- Sc2Ag2Al (Cmmm): PET-OMat-S (machine-learned potential) lowest optical phonon at the zone centre (negative if imaginary) 60.42 cm⁻¹
- BiInO3 (Pna21), (010) surface, 8.4 Å film: r2SCAN+D3(BJ) electron affinity 2.90 eV
- (010)-oriented Ru3GaAl2 surface (Cmmm, No. 65), 12.6 Å thick: HSE06 density of states within about 0.2 eV of the Fermi level 0.646 states/eV per atom
- (110)-oriented Nb2Te surface (C2/m, No. 12), 10.2 Å thick: SevenNet-l3i5 (machine-learned potential) surface energy 0.89 J/m2
- Rb2AgAsS4 (P-1, No. 2), neutral vacancy on the Rb sublattice (8-fold site), periodic cell with 32 atoms: r2SCAN-L calculated widest gap near the Fermi level 1.783 eV, calculated gap between filled and empty levels 0.000 eV
- UOS (uranium oxysulphide) (P4/nmm, No. 129): HSE06 (remark: doubtful) calculated band gap 0.34 eV
- In2Ga5P3Sb4 (P1, No. 1), Zn replacing Ga (site 3 of 5), substitution level 1/15: LDA calculated gap between filled and empty levels 0.000 eV
- (110)-oriented AgAl3 surface (P4/nmm, No. 129), 10.2 Å thick: optB86b-vdW work function 4.56 eV
- HfSn4SSe9, Al replacing Sn (site 2 of 4) in a sheet, Al doping level: 12.5%: PBEsol (remark: doubtful) work function 5.93 eV
- Sc3CAs (Cmcm, No. 63): PBEsol density of states within about 0.4 eV of the Fermi level 0.751 states/eV per atom
- CsCl2 (I4/mmm, No. 139), neutral Ar at an interstitial site, Cl-rich limit, 30-atom supercell: r2SCAN formation energy 0.16 eV
- La8P3NS3 (R-3m), Cl substituting for S, 1 in 6: PBEsol density of states within about 0.4 eV of the Fermi level 0.611 states/eV per atom
- Cu2GeSe2Te (Imm2), (100) surface, 8.1 Å film: r2SCAN electron affinity 4.88 eV
- Ge2Sb2SeTe4 (Cm, No. 8): r2SCAN lattice constant a 13.46 Å, lattice constant b 5.995 Å, lattice constant c 9.465 Å, density 5.878 g/cm³, mean distance to the nearest neighbour 2.762 Å, β of the conventional cell 133.6 °
- BeO (beryllia) (P42/mnm, No. 136), Se replacing Be, Se doping level: 12.5%: HSE06 lattice constant a 4.921 Å, lattice constant c 2.712 Å, mean distance from the doped site to its 4 nearest neighbours 2.098 Å, change in volume per atom 15.55 %
- MnRhTe (F-43m, No. 216): WC (remark: doubtful: it includes the strain energy of another functional's geometry) formation energy -0.12 eV/atom
- VAl2 (Fddd, No. 70): PBEsol (remark: doubtful: it relaxed to a cell whose proportions differ from the given one's by over 8%) density of states within about 0.4 eV of the Fermi level 0.682 states/eV per atom
- alpha-arsenic tritelluride, Sc replacing Te (site 1 of 3), substitution level 1/18: rVV10 substitution energy -0.70 eV
- A15 Fe (Pm-3n), (001) surface, 9.4 Å film: r2SCAN work function 3.77 eV [lab value: Fe (Im-3m): work function = 4.67 eV ((001) face)]
- Al3InAsSb3 (Cm, No. 8): PBEsol formation energy -0.16 eV/atom
- (110)-oriented KAgC2 surface (P4/mmm, No. 123), 6.0 Å thick: HSE06 calculated band gap 3.95 eV
- TaNb2VN4 (P-6m2, No. 187), neutral Nb on the vanadium site, vs. pure elements, 32 atoms/cell: r2SCAN formation energy -0.25 eV
- MgZn3Te4, (11-20) film, thickness ≈ 11 Å: PBEsol ionization potential 5.39 eV
- (11-20)-oriented SrNiCu2 surface (R3m, No. 160), 6.2 Å thick: AM05 work function 2.99 eV